Calculated properties

* ZnTaNbO6 (space group P21212): r2SCAN meta-GGA E_form -2.72 eV/atom
* Gd2Sn2O7 (gadolinium stannate) (space group Fd-3m), (111)-oriented surface: r2SCAN meta-GGA (remark: may be polar) surface energy γ 1.66 J/m2
* MnSe (manganese monoselenide) (space group P63mc), (10-10)-oriented surface: HSE06, as a correction to r2SCAN+rVV10 (remark: about 0.3 eV less on a face of like energy) HSE06-calculated ionization energy (IE) 6.95 eV, electron affinity (EA) from the HSE06 hybrid functional 3.62 eV
* Ga6SnO10F2 (space group Cm): G0W0 with spin-orbit coupling computed bandgap 4.61 eV
* Eu2B2O5 (space group P-1): r2SCAN meta-GGA mean atomic volume 13.8 A^3/atom
* CaGd3LuSi3O13 (space group P63): r2SCAN meta-GGA computed bandgap 4.72 eV
* Sr2Ru3O8 (space group C2/m): HSE06 hybrid DFT computed bandgap 1.96 eV
* ZrTiNi2 (space group Amm2): r2SCAN meta-GGA average energy of a set of vacancies 1.97 eV
* Ac3Cu4Si4 (space group P-4m2), (111) surface: r2SCAN meta-GGA surface energy γ 1.09 J/m2
* NiPdCuIn (space group Pmmm): r2SCAN meta-GGA mean atomic volume 14.1 A^3/atom
* Hf3Au2N2 (space group Pmmn): r2SCAN meta-GGA magnetic moment 0.00 μB per atom
* NaGe10MoTe8Se4 (space group P3m1), (10-11) surface: r2SCAN+rVV10 (remark: may be polar) surface energy γ 0.43 J/m2
* ordered YGa0.5Al0.5O3 (space group P21/c): r2SCAN meta-GGA incompressibility 206 GPa
* Ba3IrO6 (space group R-3c): r2SCAN meta-GGA highest magnetic moment on any atom 1.14 μ_B, saturation magnetization 0.00 T, ferromagnetic stabilization energy relative to the lowest competing magnetic order -23 meV per magnetic atom
* CoFeSi2O6 (space group P21/c): r2SCAN+U highest magnetic moment on any atom 3.38 μ_B, saturation magnetization 0.00 T, ferromagnetic stabilization energy relative to the lowest competing magnetic order -2 meV per magnetic atom
* Hf3Ge (space group I-4): GGA-PBEsol computed bandgap 0.00 eV; vs expt.: Hf3Ge (P42/n): band gap 0 eV (metallic, no gap)